rhombohedral Nd2Co13Ru4 (R3m, no. 160) / r2SCAN / cell volume per atom: 14 A^3/atom
hexagonal Ba3OsN3 (P63/m, no. 176) / r²SCAN+rVV10 / cell volume per atom: 23 A^3/atom
CdBi2 (Pnnm) / r²SCAN+rVV10 / cell volume per atom: 30 A^3/atom
cubic ErPt7 (Fm-3m, no. 225) / r2SCAN / cell volume per atom: 16 A^3/atom
Ca2Ag3Ga (Cm) / r2SCAN / cell volume per atom: 22 A^3/atom
tetragonal Cu2InAlS4 (I-4, no. 82) / HSE06+D3 / cell volume per atom: 19 A^3/atom
tetragonal Ca2Nb8O11 (I4/mmm, no. 139) / r2SCAN / cell volume per atom: 13 A^3/atom
monoclinic Ca2Mg2P3 (C2/m, no. 12) / r2SCAN / cell volume per atom: 22 A^3/atom
monoclinic TlNbOI4 (C2, no. 5) / optB86b-vdW / cell volume per atom: 32 A^3/atom
monoclinic Na3SnTaSi3O12 (Cc, no. 9) / r²SCAN+rVV10 / cell volume per atom: 13 A^3/atom
Mg15PtS16 (Im-3m) / r²SCANh / cell volume per atom: 18 A^3/atom
tetragonal Au3AsS4 (I-42m, no. 121) / r2SCAN / cell volume per atom: 22 A^3/atom
rhombohedral Ba2Sn(AsO4)2 (R-3m, no. 166) / r2SCAN / cell volume per atom: 15 A^3/atom
orthorhombic hafnium digermanide (Cmcm, no. 63) / r2SCAN / cell volume per atom: 18 A^3/atom; vs experiment: volume = 18.03 Å³/atom (diffraction)
monoclinic Li6Zr2O7 (C2/c, no. 15) / r2SCAN / cell volume per atom: 10 A^3/atom; vs experiment: volume = 10.46 Å³/atom (diffraction)
PrNiGe (I41md) / r2SCAN / cell volume per atom: 20 A^3/atom
hexagonal Ti35Ta (P-6m2, no. 187), ISPIN = 1 / r2SCAN / cell volume per atom: 17 A^3/atom
K2Si2O5 (C2/c) / r2SCAN / cell volume per atom: 16 A^3/atom; vs experiment: K2Si2O5 (Cc): volume = 15.15 Å³/atom (150 K, diffraction)
PtAuAsS2 (Cmc21) / r2SCAN / cell volume per atom: 20 A^3/atom
Sr2CuO2Cl (R-3m) / r2SCAN / cell volume per atom: 21 A^3/atom; vs experiment: Sr2CuO2Cl (P3121): volume = 21.34 Å³/atom (diffraction)
cubic Fe64InSi63 (Pm-3m, no. 221) / r2SCAN / cell volume per atom: 10 A^3/atom
CsKTe2 (P-62m) / r²SCAN+rVV10 / cell volume per atom: 48 A^3/atom
monoclinic Cs12Hg12GaSb11Se36 (Cm, no. 8) / HSEsol / cell volume per atom: 32 A^3/atom
monoclinic Li3ScI6 (C2, no. 5) / r²SCAN+rVV10 / cell volume per atom: 31 A^3/atom